MgCuO2 (Cm) by LDA => density of states N(E) averaged over approximately E_F ± 0.4 eV 0.302 states/eV per atom, spin polarization near the Fermi level -86.79 %, largest local spin magnetic moment μ_spin 0.564 Bohr magnetons
In4AlP5 (R3m), (10-10) biaxial strain, ε = -1.2% by PBE => length of lattice vector c 50.23 Å, mass per unit volume 4.283 g/cc, nearest-neighbor distance averaged over all atoms 2.499 Å, distance from phosphorus to the closest atom in its first coordination shell 2.358 Å, longest center-to-vertex distance in the P coordination polyhedron 2.572 Å, out-of-plane strain ε_⊥ for the (10-10) orientation 0.875 %
hexagonal gallium monophosphide by PBEsol => average volume per atom 20.1 Å^3/atom; vs measured: GaP (F-43m): volume = 20.24 Å³/atom (diffraction)
Zr3HfO8 (Pmmm) by LDA (remark: doubtful: it includes the strain energy of another functional's geometry) => formation enthalpy -3.91 eV atom⁻¹
YScInN3 (I4mm), (100) biaxial strain, ε = +1% by WC (remark: doubtful) => conduction-band effective mass 0.28 m0
Bi2Te3-type In2Te3 (R-3m), +2.4% biaxial strain in the (0001) plane by PBE+D3(BJ) => theoretical bandgap energy 0.00 eV; vs measured: unstrained In2Te3 (F-43m): band gap = 1.0 eV (298 K)
Pb4SSeTe2 (R3m), (0001) biaxial strain, ε = +1% by rVV10 => theoretical bandgap energy 0.31 eV
ZrO2 (P42/nmc) by r²SCAN => static dielectric constant ε_0 55.4; vs measured: static permittivity = 26 (tetragonal, ceramic, 298 K, at 100 kHz)
TiAlP2 (P-4m2) by BLYP => magnetic moment 0.20 Bohr magnetons per atom
Mg2Zn3O5 (R-3m), at a pressure of 3 GPa by r²SCAN => conduction-band effective mass 0.29 m0
wurtzite indium mononitride, sheared by +2.4% between the [0001] and [1-100] axes by LDA => theoretical bandgap energy 0.00 eV; vs measured: unstrained InN (P63mc): band gap = 0.7 eV (300 K, direct)
rubidium cadmium tribromide (P6_3mc) by PBEsol => conduction-band effective mass 0.30 m0
silicon(IV) selenide (C2), (001) biaxial strain, ε = +1% by PBEsol => average volume per atom 31.1 Å^3/atom; vs measured: unstrained SiSe2 (Ibam): volume = 28.25 Å³/atom (diffraction)
Ba2TiSnO6 (P4/mmm), (110) biaxial strain, ε = +2% by SCAN => harmonic mean of the directional hole effective masses 1.205 m0
Zr2TiN3 (C2/m) by PET-MAD-S 1.6 (machine-learned potential) => energy relative to the P21/m ordering -5.068 meV atom⁻¹
In2TeS (Fmmm), under biaxial strain of +2% in the (100) plane, other dimensions fixed by r²SCAN => nearest-neighbor distance averaged over all atoms 2.832 Å, distance from sulfur to the closest atom in its first coordination shell 2.505 Å, longest center-to-vertex distance in the S coordination polyhedron 2.505 Å
SnReSeTe3 (P3m1) by rev-vdW-DF2 => average volume per atom 27.1 Å^3/atom
Mg2FeVO6 (P4/mmm) by PBEsol => density of states N(E) averaged over approximately E_F ± 0.2 eV 0.268 states/eV per atom, spin polarization near the Fermi level -56.24 %, largest local spin magnetic moment μ_spin 2.059 Bohr magnetons
Cr3PO7 (R3m) by MACE-MPA-0 (machine-learned potential) => single-crystal elastic constant C44 51.40 GPa, Poisson's ratio ν_H in the Hill approximation 0.398, longitudinal wave speed c_L in a polycrystal 6.949 km s⁻¹, speed of sound (shear waves, polycrystal) 2.865 km s⁻¹, Debye temperature from elastic constants 422.3 K
Cu2InAlO4 (P-3m1), uniaxial strain ∥ [0001]: -0.5% by MACE-MPA-0 (machine-learned potential) => average volume per atom 12.3 Å^3/atom
CuSe (P4/nmm) by PBE+D3(BJ) => average volume per atom 18.0 Å^3/atom; vs measured: CuSe (P63/mmc): volume = 19.31 Å³/atom (diffraction)
MnFeGa2F10 (C2/m), under biaxial strain of +3% in the (001) plane, other dimensions fixed by MACE-MPA-0 (machine-learned potential) => E(ε) − E(0) 14.92 meV atom⁻¹, average of the two in-plane principal stresses (tension taken as positive) 5.484 GPa
WSeTe (P6_3mc) by HSE06 => theoretical minimum direct band gap 1.920 eV
Cu2SbPSe6, sheet by PBE (remark: doubtful) => work function 4.73 eV